Computed values

crystal & space group & system & theory & remark & result & expt. \\
\hline
NbSiSb & P4/nmm & (1 0 1) surface plane, 13.3 Å thick & HISS & - & calculated E$_{gap}$ 0.0 eV & - \\
CdAlSbS & R3m & (11-20) surface plane, 4.3 Å thick & r2SCAN+SOC & doubtful: it includes the strain energy of another functional's geometry & surface energy 0.4 J/m^2 & - \\
Ga$_2$SeTe$_2$ & Cm & substitutional Hg on the Ga site ($\mathrm{Hg_{Ga}}$) (next to 1 Se and 3 Te), 1 of 12 replaced & r²SCAN & - & calculated largest energy gap near the Fermi level 0.287 eV; calculated energy gap between occupied and unoccupied states 0.000 eV & undoped Ga2SeTe2 (defect zincblende, vacancies without long-range order, F-43m): band gap = 1.27 eV (optical transmission and reflectance) \\
Al4PAs3 & P3m1 & - & HSE06 & - & volume 22 Å³/atom & - \\
Cd5S4Te & I-4m2 & (100) surface, 6.3 Å film & PBEsol & - & calculated E$_g$ (direct) 1.111 eV & CdS0.8Te0.2 (alloy, wurtzite, P63mc): optical gap = 2.0 eV (film, direct allowed transition, optical transmission) \\
Ta$_3$MoS$_6$Se$_2$ & Imm2 & neutral interstitial Se ($\mathrm{Se_{i}}$), 24-atom supercell & SOGGA & - & DOS near E$_F$ (about ±0.4 eV) 0.348 states/eV per atom & - \\
Ta$_2$BP & P6$_3$/mmc & neutral P vacancy ($\mathrm{V_{P}}$), vs. pure elements, 32 atoms/cell & PBEsol & - & formation energy E$_f$ 3.8 eV & - \\
In$_2$Ga$_2$P$_3$As & P1 & neutral Ga vacancy ($\mathrm{V_{Ga}}$) (site 4 of 4), 32-atom supercell & LDA & - & max. atomic spin moment m$_s$ 0.489 μ_B & - \\